Simulation summary

When Cs2HgCl4 (space group #4) ((010) plane strained biaxially by +1.6%) is calculated with PBEsol+D3(BJ) (remark: doubtful: it relaxed to a cell whose proportions differ from the given one's by over 8%), the volume is 32 Å³/atom. Measurements on unstrained Cs2HgCl4 (Pnma) find a volume of 35.76 Å³/atom (295 K, diffraction).